Simulation summary

SiO2 [Cc] / DFT (LDA) / calculated smallest direct gap: 5.755 eV; vs measured: SiO2 (P42/mnm): optical gap 8.75 eV (single crystal, 290 K, optical absorption threshold)
trigonal Cd$_{2}$ZnSeTe$_{2}$ [P3m1, No. 156] / WC (remark: doubtful: it includes the strain energy of another functional's geometry) / formation energy per atom: -0.4 eV/atom
triclinic Ga$_{4}$Te$_{3}$S [P1, No. 1], point defect Fe$_{\mathrm{Ga}}$ (site 4 of 4), 1 in 16 / DFT-HSE06 (remark: doubtful) / calculated max. energy gap near E$_{F}$: 0.824 eV / calculated occupied-unoccupied gap: 0.824 eV
tetragonal RuIr [P4/mmm, No. 123] / DFT-PBEsol / formation energy per atom: 0.0 eV/atom
tetragonal SrPd$_{2}$Ge$_{2}$ [I4/mmm, No. 139], point defect Pt$_{\mathrm{Pd}}$, 1 in 10 / DFT-r2SCAN / ΔE$_{sub}$: -0.3 eV
(0001) hexagonal Si$_{3}$As$_{3}$N surface [P6$_{3}$/m, No. 176], 3.8 Å film / PBEsol+D3(BJ) / E$_{vac}$ − E$_{CBM}$: 3.5 eV
monoclinic SnSSe [Cm, No. 8], isolated sheet, 2 layers / HSE06@PBE (remark: doubtful) / E$_{vac}$ − E$_{CBM}$: 5.2 eV
monoclinic GeSiO$_{4}$ [P2$_{1}$/c, No. 14], point defect V$_{\mathrm{O}}^{0}$ (next to 1 Ge and 2 Si), 36-atom cell, from the pure elements / DFT-PBE (remark: doubtful: it includes the strain energy of another functional's geometry) / formation energy: 4.8 eV
rhombohedral Mo$_{2}$CB [R$\bar{3}$m, No. 166], point defect B$_{\mathrm{i}}^{0}$, 28-atom cell / DFT-r2SCAN / electronic DOS in a window of about ±0.4 eV centered on the Fermi energy: 0.461 states/eV per atom
Mo$_{4}$SeS$_{5}$Te$_{2}$, isolated sheet / LAK (remark: doubtful: it includes the strain energy of another functional's geometry) / formation energy per atom: -0.7 eV/atom
(10$\bar{1}$0) trigonal Hf$_{2}$ZrCN$_{2}$ surface [P$\bar{3}$m1, No. 164], 8.4 Å film / DFT-PBE / electronic DOS in a window of about ±0.2 eV centered on the Fermi energy: 0.317 states/eV per atom
orthorhombic AuTlGa [Imma, No. 74] / DFT-PBEsol / electronic DOS in a window of about ±0.4 eV centered on the Fermi energy: 0.338 states/eV per atom
hexagonal PbCdSSe [P6$_{3}$mc, No. 186] / DFT-PBE (remark: doubtful) / electron effective mass: 0.17 mₑ
zircon-type ScAsO4 [I41/amd] / DFT-PBE / formation energy per atom: -2.2 eV/atom
(001) monoclinic LuTaO$_{4}$ surface [P2/c, No. 13], 5.2 Å film / DFT-PBEsol / calculated bandgap: 3.2 eV
rhombohedral KNaSb$_{2}$O$_{6}$ [R3, No. 146], point defect V$_{\mathrm{Na}}^{0}$, 40-atom cell, from the pure elements / SevenNet-0 (machine-learned potential) / formation energy: 3.2 eV